Measurements on unstrained BaTiO3 (R3m) find a volume of 12.84 Å³/atom (diffraction). GGA-PBEsol predicts that BaTiO3 (C2221) (+0.8% biaxial strain in the (001) plane) has a mean atomic volume of 13.2 Å³ per atom.
PET-OMat-S (machine-learned potential) gives YLaAl2Si2 (Imm2) a mean atomic volume of 21.7 Å³ per atom.
PBEsol+D3(BJ)-ATM gives NbMo3S8 (P-6m2) a mean atomic volume of 16.8 Å³ per atom.
GGA-PBE gives PbZn4MnLa2 (Cmcm) a mean atomic volume of 22.5 Å³ per atom.
PBE+U gives Eu6Na16C (Im-3m) a mean atomic volume of 37.8 Å³ per atom.
Measurements on unstrained CaBr2 (Pnnm) find a volume of 32.74 Å³/atom (diffraction). vdW-DF-cx gives CaCl2-type calcium bromide (Pnnm) (-1.2% biaxial strain parallel to (100)) a mean atomic volume of 31.9 Å³ per atom.
PBE+U predicts that SrTlV2F11 (I4/m) has a mean atomic volume of 14.9 Å³ per atom.
PET-MAD-S 1.6+D3(BJ) (machine-learned potential) predicts that NbTaP2 (Cc) has a mean atomic volume of 15.6 Å³ per atom.
SevenNet-0+D3(BJ) (machine-learned potential) gives GaAlAsSb (P3m1) a mean atomic volume of 25.7 Å³ per atom.
GGA-PBE predicts that SnRuSr2O6 (C2/m) (+3% axial strain in the [001] direction) has a mean atomic volume of 13.3 Å³ per atom.
PBE+D3(BJ) predicts that Al3As2Sb (I-4m2) has a mean atomic volume of 24.8 Å³ per atom.
GGA-PBEsol predicts that NiCo3Si4 (R3) (at 1.5 gigapascals) has a mean atomic volume of 10.6 Å³ per atom.
GFN1-xTB (tight binding) gives B4NAs3 (R3m) a mean atomic volume of 11.4 Å³ per atom.
In the lab, LiAlO2 (P41212) shows a volume of 10.52 Å³/atom (diffraction). MACE-MPA-0 (machine-learned potential) predicts that LiAlO2 (P41212) has a mean atomic volume of 10.9 Å³ per atom.
GFN1-xTB (tight binding) predicts that Ge5Si6C5 (Cm) (at 8 GPa) has a mean atomic volume of 14.8 Å³ per atom.
MACE-MPA-0 (machine-learned potential) gives NbTa5C6 (P-6) a mean atomic volume of 12.3 Å³ per atom.
PET-OMat-S (machine-learned potential) gives MnFe3 (Cmmm) a mean atomic volume of 11.3 Å³ per atom.
In experiments on Si3N4 (P63/m) at ambient pressure, the volume is 10.42 Å³/atom (diffraction). GFN1-xTB (tight binding) predicts that beta-silicon nitride (P6_3/m) (at 6 gigapascals) has a mean atomic volume of 11.0 Å³ per atom.
PET-MAD-S 1.6 (machine-learned potential) predicts that BiTlSeTe (R3m) (-3% biaxial strain parallel to (0001)) has a mean atomic volume of 32.2 Å³ per atom.
MACE-MPA-0 (machine-learned potential) predicts that TiMg2GeO6 (R3) has a mean atomic volume of 10.3 Å³ per atom.
When GaMo3 (Pm-3n) is measured, the volume is 15.06 Å³/atom (30 K, diffraction). r²SCAN gives A15 GaMo3 (Pm-3n) a mean atomic volume of 15.1 Å³ per atom.
PET-MAD-S 1.6+D3(BJ) (machine-learned potential) gives GaIn3Se2S2 (P3m1) a mean atomic volume of 26.5 Å³ per atom.
Measurements on TiO (Fm-3m) find a volume of 9.11 Å³/atom (diffraction). GGA-PBE predicts that rocksalt titanium monoxide has a mean atomic volume of 9.8 Å³ per atom.
Measurements on unstrained CaS (Fm-3m) find a volume of 23.03 Å³/atom (diffraction). GGA-PBE predicts that rock-salt CaS (Fm-3m) (-1% uniaxial strain along [001]) has a mean atomic volume of 23.2 Å³ per atom.